Tl2CdGeTe4 (space group I-42m) by r²SCAN → shear modulus μ 11 GPa, modulus of elasticity in tension 29 GPa
La3ZnN (space group Pnma) by r2SCAN+rVV10 → shear modulus μ 28 GPa, modulus of elasticity in tension 73 GPa
Na2CuFeO4 (space group P2/m, monoclinic) by r2SCAN+U → shear modulus μ 80 GPa, modulus of elasticity in tension 198 GPa
DyMnFe (space group Imma, orthorhombic) by r²SCAN → shear modulus μ 29 GPa, modulus of elasticity in tension 75 GPa
YSc4Zr (space group Amm2, orthorhombic) by r²SCAN → shear modulus μ 33 GPa, modulus of elasticity in tension 83 GPa
CsNa6Hg4 (space group P4/mmm) by r²SCAN → shear modulus μ 5 GPa, modulus of elasticity in tension 13 GPa
Sb4As2Se3 (space group P-3m1, trigonal) by r2SCAN+rVV10 → shear modulus μ 22 GPa, modulus of elasticity in tension 54 GPa
HoMgIn (space group P-62m) by r²SCAN → shear modulus μ 46 GPa, modulus of elasticity in tension 110 GPa
Ti4Ga2CN (space group P-3m1) by r²SCAN → shear modulus μ 117 GPa, modulus of elasticity in tension 282 GPa
Li2TeO4 (space group P4122, tetragonal) by r²SCAN → shear modulus μ 46 GPa, modulus of elasticity in tension 115 GPa
CaSc4O6 (space group Cmcm, orthorhombic) by r²SCAN → shear modulus μ 83 GPa, modulus of elasticity in tension 213 GPa
Gd2S3-type Sc2O3 by r²SCAN → shear modulus μ 82 GPa, modulus of elasticity in tension 213 GPa [experiment: Sc2O3 (Ia-3): shear modulus = 90.52 GPa (sonic resonance), Young's modulus = 228 GPa (polycrystal, 99.8% dense, ultrasonic pulse-echo)]
BaNd2ZnO5 (space group I4/mcm, tetragonal) by r²SCAN → shear modulus μ 69 GPa, modulus of elasticity in tension 175 GPa
YPdGa (space group Pnma, orthorhombic) by r²SCAN → shear modulus μ 28 GPa, modulus of elasticity in tension 76 GPa
AuSb (space group P63/mmc, hexagonal) by r²SCAN → shear modulus μ 16 GPa, modulus of elasticity in tension 46 GPa
Ag2CuMnO4 (space group P2/m, monoclinic) by r2SCAN+U → shear modulus μ 38 GPa, modulus of elasticity in tension 104 GPa